TaSi$_5$C$_6$ [P3m1] by MACE-MPA-0 (machine-learned potential) (remark: without LO-TO splitting) -> ω$_{max}$(Γ) 848 cm-1
SnSSe, sheet, +1.2% uniaxial strain along the shortest lattice vector by optB88-vdW (remark: doubtful) -> ionisation energy 6.90 eV
ordered InTe$_{0.5}$Se$_{0.25}$S$_{0.25}$ [P3m1] by SCAN (remark: doubtful: the gap is so narrow that the bands may be inverted) -> electron effective mass 0.07 m_0
ordered AlSe$_{0.5}$S$_{0.5}$, sheet by DFT-PBE -> frequency of the lowest Γ-point optical mode (negative values denote imaginary frequencies) 72.03 cm-1
TiCoAl2 [P4/mmm] by PET-OMat-S (machine-learned potential) -> frequency of the lowest Γ-point optical mode (negative values denote imaginary frequencies) 122.4 cm-1
FeCuSbAs [P3m1] by DFT-PBEsol -> density of states within about 0.2 eV of the Fermi energy 0.677 states/eV per atom, Fermi-surface average of v$_F$ 3.552 10⁵ m/s
PtFe [R$\bar{3}$m], -3% biaxial strain parallel to (0001) by MACE-MPA-0 (machine-learned potential) (remark: not the ground state) -> volume per atom 13.6 Å³/atom [lab value: unstrained PtFe (P4/mmm): volume 13.80 Å³/atom (diffraction)]
MnFePd$_3$Ni$_3$ [Pmm2], [001] axis strained uniaxially by +2.4% by PET-OMat-S (machine-learned potential) -> strain energy 2.907 meV atom⁻¹, uniaxial stress (tension positive) 3.018 GPa
ordered AlTe$_{0.5}$Se$_{0.5}$ [P6$_3$mc] by DFT (LDA) -> incompressibility 29 GPa
CoPd [R$\bar{3}$m] by AM05 -> density of states within about 0.2 eV of the Fermi energy 1.182 states/eV per atom, Fermi-surface average of v$_F$ 3.334 10⁵ m/s, spin polarization P close to the Fermi level -75.32 %, largest single-site spin moment (m$_{max}$) 1.907 Bohr magnetons [lab value: CoPd (alloy, Fm-3m): ordered moment 2 μB (for Co, neutron diffuse scattering)]
δ-AuSn, [11$\bar{2}$0] axis strained uniaxially by +2% by DFT (r2SCAN) (remark: doubtful) -> strain energy 0.540 meV atom⁻¹
SbPbAsO$_6$ [P312] by MACE-MPA-0 (machine-learned potential) -> volume per atom 14.3 Å³/atom